When a sheet of ordered NbS0.5Se1.5 is calculated with hybrid DFT (HSE06), the calculated band gap is 0.00 eV.
We ran B3LYP on beta-trisilicon tetranitride (initialized in the P63/m phase) and found that its calculated band gap is 6.36 eV. In the lab, Si3N4 (amorphous) shows a band gap of 5.0 eV (298 K).
We ran HSE06@PBE on Al4PAs3 (space group Amm2) (+1.8% shear strain between [001] and [010]) and found that its calculated band gap is 1.90 eV.
We ran hybrid DFT (HSE06) on orthorhombic lead zirconate titanate 50/50 (Pb2ZrTiO6) (space group Pmm2) (remark: doubtful: the step to a band edge, which was taken from another method's bands, may not hold here) and found that its calculated band gap is 3.60 eV.
We ran DFT-PBEsol on anatase-type tin(IV) oxide and found that its calculated band gap is 1.49 eV. Experiment gives SnO2 (rutile, P42/mnm) a band gap of 3.6 eV (single crystal).
We ran HSE06@PBE on cubic LaBaLiTeO6 (space group F-43m) and found that its calculated band gap is 5.68 eV.
We ran hybrid DFT (HSE06) on InAlSb2 (space group P3m1) (+2% uniaxial strain along [11-20], other dimensions held) and found that its calculated band gap is 0.77 eV.
We ran LDA+U on monoclinic ZnHg2CdS4 (space group Cm) (sheared by +4.5% between the [010] and [100] axes) (remark: doubtful: the gap is so narrow that the bands may be crossed or inverted) and found that its calculated band gap is 0.12 eV.
We ran LDA (VWN) on hexagonal InTi2C (space group P63/mmc) and found that its calculated band gap is 0.00 eV. In experiments on it, the band gap is 0 eV (a metal, no gap).
When cubic ZnTeO4 (space group F-43m) is calculated with MS2, the calculated band gap is 2.08 eV.
When tetragonal ordered Hf0.25Zr0.75O2 (space group P-42m) (-1% (001) biaxial strain) is calculated with SCAN, the calculated band gap is 4.74 eV.
When tetragonal BiCdBaF (space group P4/nmm) (under uniaxial strain of +2% in the [001] direction, other dimensions fixed) is calculated with PBE0@PBE, the calculated band gap is 1.47 eV.
We ran DFT (LDA) on tetragonal NbBa2AlO6 (space group P4/mmm) and found that its calculated band gap is 0.29 eV.
When a sheet of Sn3PbO4 is calculated with DFT (LDA), the calculated band gap is 2.42 eV.
When W2S3Se (space group P-6m2) is calculated with GFN1-xTB (tight binding), the calculated band gap is 1.41 eV.
When CaRuO2Se (space group P4/mmm) is calculated with DFT (LDA), the calculated band gap is 0.00 eV.
When rhombohedral ordered AlP0.75As0.25 (space group R3m) is calculated with DFT (r2SCAN), the calculated band gap is 1.67 eV.
We ran hybrid DFT (HSE06) on Hf2SnGeO8 (space group Immm) (-2.4% biaxial strain in the (001) plane) and found that its calculated band gap is 3.89 eV.
We ran GW (G0W0 from PBE) on cubic KCsTe (space group F-43m) (lattice parameters set to CsKSe values) and found that its calculated band gap is 3.57 eV.
We ran PBEsol+D3 on monoclinic KO3Cl and found that its calculated band gap is 5.03 eV. As measured, KO3Cl (P21/m) has a band gap of 8.0 eV (reflection and photoemission yield spectra).
We ran PBE+D3(BJ) on triclinic SnSeS (space group P1) (+1% (001) biaxial strain, out-of-plane dimension fixed) and found that its calculated band gap is 0.68 eV. In the lab, SnSeS (alloy, P-3m1) shows a band gap of 1.59 eV (nanostructure, diffuse reflectance).
When rhombohedral MoV2TaO6 (space group R3) is calculated with DFT-PBE, the calculated band gap is 0.00 eV.
We ran DFT-PBE on BiRuO3 (space group R3m) (remark: doubtful) and found that its calculated band gap is 0.00 eV.
When orthorhombic Sn2PbBaO6 (space group Pmm2) (+2% (100) biaxial strain) is calculated with HSE06@PBE, the calculated band gap is 1.86 eV.
When monoclinic PtZrP2Cl2 (space group Pm) is calculated with rev-vdW-DF2, the calculated band gap is 0.15 eV.
We ran DFT (r2SCAN) on rhombohedral caesium hexafluoroarsenate (CsAsF6) (space group R-3) (lattice parameters set to RbAsF6 values) and found that its calculated band gap is 6.89 eV.
When zinc-blende mercury(II) selenide (space group F-43m) (at a pressure of 0.5 GPa) is calculated with DFT (r2SCAN), the calculated band gap is 0.00 eV. When HgSe (F-43m) at ambient pressure is measured, the band gap is 0.0 eV (zero-gap material).
We ran DFT-PBE on TiPtAl2 (space group Fm-3m) (+1% uniaxial strain along [110], other dimensions held) and found that its calculated band gap is 0.00 eV.
We ran optB88-vdW on aphthitalite (NaK3S2O8) and found that its calculated band gap is 5.42 eV.
When trigonal Te2MoO9 (space group P-3m1) (at a pressure of 6 GPa) is calculated with HSE06@PBE, the calculated band gap is 2.39 eV.
We ran GW (G0W0 from PBE) on zinc-blende ZnS (space group F-43m) (under uniaxial strain of +1.6% in the [001] direction, other dimensions fixed) and found that its calculated band gap is 3.03 eV. As measured, unstrained ZnS (zinc blende, F-43m) has a band gap of 3.68 eV (direct, bulk).
When trigonal PbSiP2 (space group P3m1) (at a pressure of 8 GPa) is calculated with hybrid DFT (HSE06), the calculated band gap is 0.00 eV.